{"compound": "B4Ba2O11Sc2", "space_group": "No. 14", "experimental value": "B4Ba2O11Sc2 (C2/c): volume 12.30 Å³/atom (diffraction)", "method": "r²SCAN", "volume per atom [Å³/atom]": 12}
{"compound": "CaO24TcY12Zr2", "space_group": "No. 148", "method": "r²SCAN", "E_form [eV per atom]": -3.6}
{"compound": "Hf6N9Rb2", "space_group": "No. 148", "method": "r²SCAN", "ρ_calc [g/cm3]": 8.69, "energy of cohesion [eV per atom]": 6.42, "DOS at the Fermi level [per eV per atom]": 0.338}
{"compound": "Ta2Fe3GaAs", "space_group": "R3m", "method": "r²SCAN", "theoretical band gap [eV]": 0.8}
{"compound": "CaO5Sr4", "space_group": "No. 156", "method": "r²SCAN", "theoretical band gap [eV]": 3.2}
{"compound": "Al2Ni8Si", "space_group": "No. 139", "method": "r²SCAN", "volume per atom [Å³/atom]": 11}
{"compound": "Ca2CdO3", "space_group": "C2/c", "system": "(131) surface", "method": "r²SCAN", "surface energy [J m⁻²]": 0.8}
{"compound": "FeGa3N3O9Zn8(010) surface", "space_group": "No. 1", "method": "r²SCAN", "adsorption energy of intact H2O (r²SCAN) [eV]": -1.21}
{"compound": "Bi12O20Te", "space_group": "No. 197", "method": "a learned potential, on a structure that the potential relaxed and DFT didn't", "equilibrium volume V0 from ML force field relaxation only (no DFT relaxation) [Å³/atom]": 16.10, "MLIP formation energy (MLIP-relaxed structure, no DFT relaxation) [eV per atom]": -1.146, "energy relative to competing phases from a machine-learning potential, on a geometry optimized with the potential but not with DFT [meV atom⁻¹]": 47}
{"compound": "BeFeIr2(210) surface", "space_group": "No. 225", "method": "r²SCAN", "surface energy [J m⁻²]": 2.9}
{"compound": "As2GaIn3Li2Se2Te2", "space_group": "No. 115", "method": "r²SCAN+rVV10", "E_form [eV per atom]": -0.7}
{"compound": "ZnSe2O5", "space_group": "Pbcn", "system": "start: r²SCAN", "method": "GW (G0W0 from r²SCAN)", "theoretical band gap [eV]": 5.3}